| Compound | Symmetry | System | Method | Remark | Calculated minimum direct energy gap [eV] | lab value |
|---|---|---|---|---|---|---|
| YSc2F9 | Cmmm | - | HSE03 | - | 8.700 | - |
| ZrSnO<sub>4</sub> | P-3m1, trigonal | (0001) plane strained biaxially by +0.75% | GW (G0W0@PBE) | - | 3.514 | - |
| Cd<sub>2</sub>Zn<sub>6</sub>S<sub>7</sub>Se | P3m1, trigonal | (0001) plane strained biaxially by +1.6% | HSE06@PBE | - | 2.427 | - |
| LiAlSn<sub>2</sub>P<sub>4</sub> | I-4, tetragonal | pressurized to 3 GPa | HSE06@PBE | - | 2.041 | - |
| OsRuAl<sub>4</sub> | C2/m, monoclinic | - | DFT-PBEsol | doubtful: the gap is so narrow that the bands may be crossed or inverted | 0.406 | - |
| In<sub>4</sub>GaAl<sub>3</sub>N<sub>8</sub> | P3m1, trigonal | - | HSE06@PBE | - | 1.561 | - |
| Zn<sub>3</sub>HgS<sub>3</sub>Se | Pm, monoclinic | keeping the Cd<sub>3</sub>HgS<sub>3</sub>Se lattice | DFT-PBE | - | 0.463 | - |
| CdZnSSe | P3m1, trigonal | keeping the HgZnSSe lattice | DFT-PBE | - | 0.653 | Cd0.5Zn0.5S0.5Se0.5 (wurtzite, P63mc): band gap 2.43 eV (film, 300 K, optical transmission) |
| BaB2ZrO6 | R-3 | -2% biaxial strain in the (0001) plane | HSEsol | - | 6.492 | - |
| LaNbO4 | P-4m2 | at 4 GPa | DFT-PBE | - | 1.938 | LaNbO4 (monoclinic fergusonite, C2/c) at ambient pressure: band gap 4.35 eV (powder, UV-vis diffuse reflectance) |
| wurtzite ZnS | P63mc | - | DFT-r2SCAN | - | 2.794 | band gap 3.91 eV (2H, 2 K, gap at Gamma) |
| GaScBN<sub>3</sub> | P3m1, trigonal | - | PBE0 | - | 4.207 | - |
| ordered Hg<sub>0.5</sub>Zn<sub>0.5</sub>S | R3m, rhombohedral | +3% (0001) biaxial strain, out-of-plane dimension fixed | HSE06@PBE | - | 1.164 | - |
| wurtzite InN | P63mc | -1.5% uniaxial strain along [0001] | vdW-DF-cx | doubtful: the gap is so narrow that the bands may be crossed or inverted | 0.048 | unstrained InN (wurtzite, P63mc): band gap 0.69 eV (0 K) |
| Hf<sub>2</sub>SnGeO<sub>8</sub> | Immm, orthorhombic | - | DFT-PBE | - | 2.043 | - |
| ordered PbS0.2Se0.2Te0.6 | I4mm | - | LAK | - | 0.911 | - |
| Ba2SrZr3O9 | Cmmm | on the lattice of Ba2SrTi3O9 | DFT-PBEsol | - | 3.348 | - |
| Hf<sub>2</sub>TiGeO<sub>8</sub> | Cm, monoclinic | - | DFT-r2SCAN | - | 3.489 | - |
| low-cristobalite AlPO<sub>4</sub> | - | - | PW91 | - | 5.921 | - |
| MgCdZn<sub>2</sub>O<sub>4</sub> | P3m1, trigonal | (11-20) plane strained biaxially by +0.75% | PBE0@PBE | - | 2.740 | - |
| cubic Cs<sub>3</sub>Sb | - | - | GW (G0W0@PBEsol) | - | 1.654 | Cs3Sb (alloy, Fd-3m): band gap 1.6 eV (300 K) |
| wurtzite CuCl | P63mc | - | HSEsol | - | 2.320 | CuCl (zincblende, F-43m): band gap 3.4 eV |
| K3ZnCl5 | I4/mcm | - | HSE06@PBE | - | 5.807 | - |
| AlTaO<sub>4</sub> | P-4m2, tetragonal | - | HSEsol | - | 4.479 | - |
| MgBi<sub>2</sub>TiO<sub>6</sub> | R3, rhombohedral | - | HSEsol | doubtful: the step to a band edge, which was taken from another method's bands, may not hold here | 3.879 | - |
| ordered ZnS<sub>0.5</sub>Se<sub>0.5</sub> | P3m1, trigonal | (0001) plane strained biaxially by +0.75% | PBEsol+D3 | - | 1.671 | - |
| Zr<sub>2</sub>HfO<sub>6</sub> | I4/mmm, tetragonal | pressurized to 4.5 GPa | GLLB-SC | - | 6.421 | - |
| MgAl<sub>2</sub>ZrO<sub>6</sub> | R32, rhombohedral | - | B3LYP | - | 5.673 | - |
| W2Mo2S7Se | Pm | - | rev-vdW-DF2 | - | 1.431 | - |
| ordered Ga<sub>0.75</sub>Al<sub>0.25</sub>As | P3m1, trigonal | [0001] axis strained uniaxially by +1.2% | DFT-r2SCAN | - | 1.030 | Ga0.75Al0.25As (alloy, F-43m): band gap 1.81 eV (film, 300 K, direct, reflectivity) |
| ordered Al<sub>0.25</sub>Ga<sub>0.75</sub>P | P-43m, cubic | (001) plane strained biaxially by -2.4% | DFT-PBEsol | - | 1.283 | - |
| B<sub>5</sub>AlN<sub>6</sub> | R3, rhombohedral | - | mBJ | - | 7.155 | - |